compound & space group & case & functional & remark & result & experiment \\
\hline
AgAuCu3Al5 & Cm & - & PW91 & - & density of states within about 0.4 eV of the Fermi level 0.228 states/eV per atom & - \\
cubic CoNa₃F₆ & Fm3̄m & - & PBE+U & doubtful & density of states within about 0.4 eV of the Fermi level 0.380 states/eV per atom; spin polarisation near the Fermi level -100 % & - \\
rhombohedral CuAl & R3̄m & - & PBE+D3 & - & density of states within about 0.4 eV of the Fermi level 0.315 states/eV per atom & - \\
HfSnTe2S2 & P2/m & - & LAK & - & density of states within about 0.4 eV of the Fermi level 0.192 states/eV per atom & - \\
tetragonal Co₂B & I4/mcm & - & DFT-PBEsol & - & density of states within about 0.4 eV of the Fermi level 1.072 states/eV per atom; spin polarisation near the Fermi level -47.34 %; largest spin moment on one atom 0.918 μB & ordered moment = 0.764 μB (for Co, saturation magnetization) \\
hexagonal MoTaS₄ & P6̄m2 & substitutional As on the S site (next to 3 Ta), under -1.2% of biaxial strain in the (0001) plane, 25% As & PBE+D3(BJ) & doubtful & density of states within about 0.4 eV of the Fermi level 0.319 states/eV per atom & - \\
mitrofanovite Pt₃Te₄ & - & neutral vacant Pt site (next to 3 Pt and 3 Te), 28-atom cell & DFT-PBEsol & - & density of states within about 0.4 eV of the Fermi level 0.413 states/eV per atom & - \\
D023 Al₃Zr & I4/mmm & neutral vacant Al site (site 1 of 3), 40-atom cell & DFT-PBEsol & - & density of states within about 0.4 eV of the Fermi level 0.325 states/eV per atom & - \\
alpha-Ta₂C & P3̄m1 & neutral vacant Ta site, 27-atom cell & DFT (r2SCAN) & - & density of states within about 0.4 eV of the Fermi level 0.369 states/eV per atom & - \\
trigonal MoVSTe₃ & P3m1 & - & r2SCAN+rVV10 & - & density of states within about 0.4 eV of the Fermi level 0.196 states/eV per atom; spin polarisation near the Fermi level -1.75 %; largest spin moment on one atom 1.173 μB & - \\
AuBiTe4 & P2/m & neutral Au vacancy, 24-atom cell & DFT (LDA) & - & density of states within about 0.4 eV of the Fermi level 0.372 states/eV per atom & - \\
cubic MnHf₂ & Fd3̄m & substitutional Mg on the Mn site, 1 in 8 & DFT (r2SCAN) & - & density of states within about 0.4 eV of the Fermi level 0.879 states/eV per atom & - \\
B2 LuIr & Pm-3m & - & DFT-PBEsol & doubtful: the average over energy may be far from the value at the Fermi level itself, and can even change the other way & density of states within about 0.4 eV of the Fermi level 0.363 states/eV per atom & - \\
rhombohedral NbZrCN & R3m & - & DFT (LDA) & - & density of states within about 0.4 eV of the Fermi level 0.327 states/eV per atom & - \\
Mo & Im-3m & - & PW91 & - & density of states within about 0.4 eV of the Fermi level 0.677 states/eV per atom & - \\
monoclinic ordered Zr₀.₂Ti₀.₈N & C2/m & neutral vacant N site (next to 6 Ti), 30-atom cell & r2SCAN+D3(BJ) & - & density of states within about 0.4 eV of the Fermi level 0.422 states/eV per atom & - \\